Calculated properties

SevenNet-0+D3(BJ) (machine-learned potential) gives ZrP2O6F2 (P-3m1) (remark: without LO-TO splitting) a highest optical phonon frequency at Γ of 1086 1/cm.
r2SCAN predicts that La4ZnAg2Ga (R-3m) has a formation enthalpy of -0.38 eV atom⁻¹.
PBEsol predicts that La2Au4Zn2AlGa (C222) (+1.8% shear strain between [100] and [010]) has a calculated bandgap energy of 0.00 eV.
r2SCAN gives ordered InP0.25As0.25Sb0.5 (P-4m2) a unit-cell parameter a of 4.440 Å, a lattice parameter c of 12.59 Å, a density ρ of 5.410 g/cm3 and a ⟨d_NN⟩ of 2.686 Å.
Measurements on Si (phase not stated) find a hole mass of 0.16 m_e (lowest hole mass). r2SCAN gives silicon (Si) (C2/m) a harmonic mean of the directional hole effective masses of 0.248 m_0.
PET-OMat-S (machine-learned potential) gives Na9PTe3 (Pm-3m) an incompressibility of 21 GPa.
PET-OMat-S+D3(BJ) (machine-learned potential) predicts that As3SbSTe5 (R3m) has a mean atomic volume of 26.7 Å³/atom.
Experiment gives Fe3C (Pnma) a density of 7694 kg/m³ (298 K). r2SCAN gives Fe3C (R-3c) a density ρ of 7.299 g/cm3, a ⟨d_NN⟩ of 1.933 Å, a unit-cell parameter a of 4.648 Å, a lattice parameter c of 13.10 Å and a mean Fe-site bond distance (CN = 2) of 1.933 Å.
EAM (force field) predicts that Pt2NiCo3 (C2/m) has an incompressibility of 200 GPa.
As measured, PbGe4O9 (C2) has a = 7.328, b = 11.447 Å (diffraction structure determination, on the paper's own axes). As measured, unstrained PbGe4O9 (otjisumeite) has a density of 5.77 g/cm³ (single crystal, calculated from X-ray cell). r2SCAN predicts that PbGe4O9 (C2) (+3.6% uniaxial strain along [100]) has a unit-cell parameter a of 7.632 Å, a lattice constant b of 11.39 Å, a lattice parameter c of 4.655 Å, a density ρ of 5.860 g/cm3, a ⟨d_NN⟩ of 1.811 Å and a distance from germanium to the closest atom in its first coordination shell of 1.738 Å.
PBEsol gives Y3Ir (Cmcm) (P = 6 GPa) a near-Fermi-level density of states (DOS, window half-width ≈ 0.2 eV) of 1.088 states/eV per atom.
HSE06 predicts that Cs3FeS4 (I4/mmm) (remark: not the ground state) has a density ρ of 3.317 g/cm3, a ⟨d_NN⟩ of 2.724 Å, a unit-cell parameter a of 7.962 Å, a lattice parameter c of 9.207 Å and an avg. 1NN shell distance (S site) of 2.196 Å.
M06-SX gives SrCa2Cr3Ni3P6 (F222) (P = 9 GPa) a near-Fermi-level density of states (DOS, window half-width ≈ 0.4 eV) of 0.237 states/eV per atom.
HISS predicts that TiNb2AlC2 (P63/mmc) has an incompressibility of 223 GPa.
SevenNet-l3i5 (machine-learned potential) gives ordered NaZnAs0.5P0.5 (P-4m2) a c11 of 53.39 GPa, a c12 of 59.41 GPa, a c13 of 25.85 GPa, a c33 of 86.54 GPa and a c44 of -97.65 GPa.
r²SCAN+D4 predicts that C10H10F6IN2P (C2/m) ((100) biaxial strain, ε = -1%) has a calculated E_g^dir of 3.830 eV.